ruthenium(IV) oxide (space group Pa-3)
functional: r²SCAN+D3(BJ)-ATM
density of states within about 0.4 eV of the Fermi level: 0.505 states/eV per atom

Ga2SeTe2 (space group Cc)
functional: GLLB-SC
electron effective mass: 0.24 m_e

TaWS4 (space group P-6m2), substitutional niobium on the tungsten site, substituted fraction x = 1/4
functional: vdW-DF-cx
density of states within about 0.4 eV of the Fermi level: 0.462 states/eV per atom

BaMgAgGe2 (space group I-4m2), substitutional indium on the germanium site, substituted fraction x = 1/18
functional: PBEsol
density of states within about 0.4 eV of the Fermi level: 0.281 states/eV per atom

SrPt4Ga2 (space group P42/mnm)
functional: HSE06
remark: doubtful: it includes the strain energy of another functional's geometry
formation energy: -0.9 eV/atom

Ca2Rh3AlSi4 (space group P-4m2), neutral silicon vacancy defect (site 2 of 3), 30-atom supercell, elemental reference states
functional: PBEsol
formation energy: 1.9 eV

SnZrCl6 (space group R-3), neutral tin-on-zirconium antisite, 32-atom supercell, elemental reference states
functional: HSE06
remark: doubtful: it includes the strain energy of another functional's geometry
formation energy: 5.0 eV

K2NaI3 (space group Immm), neutral K vacancy, 30-atom cell, from the pure elements
functional: SevenNet-l3i5 (machine-learned potential)
formation energy: 2.4 eV

InAuZrTe3 (space group P-1), substitutional zinc on the indium site, substituted fraction x = 1/6
functional: PBEsol
lattice constant a: 4.021 Å
lattice constant b: 8.732 Å
lattice constant c: 9.754 Å
change in volume per atom: -1.712 %

HfGaAl (space group P4/nmm)
functional: MVS
calculated band gap: 0.0 eV

Ti4ZnGeC2 (space group P-6m2), (11-20) surface, 7.6 Å film
functional: GAM
density of states within about 0.2 eV of the Fermi level: 0.644 states/eV per atom

CaYCu2Ga4 (space group Amm2), (010) face, 10.6 Å thick film
functional: LDA
density of states within about 0.2 eV of the Fermi level: 0.445 states/eV per atom

AlSb (space group Cm), (010) surface, 9.6 Å film
functional: HISS
calculated band gap: 0.0 eV
expt.: bulk AlSb (F-43m): band gap = 1.6 eV

TaAu5 (space group C2/m), (110) face, 11.1 Å thick film
functional: PET-OMAD-S (machine-learned potential)
surface energy: 1.5 J/m2

GeSi12C3 (space group P1), neutral silicon vacancy defect (site 9 of 12), supercell of 32 atoms
functional: BEEF-vdW
density of states within about 0.4 eV of the Fermi level: 0.174 states/eV per atom

Y4Se3S (space group Pm-3m), neutral sulfur-on-selenium antisite, 32-atom supercell, elemental reference states
functional: vdW-DF-cx
remark: doubtful: it includes the strain energy of another functional's geometry
formation energy: -0.8 eV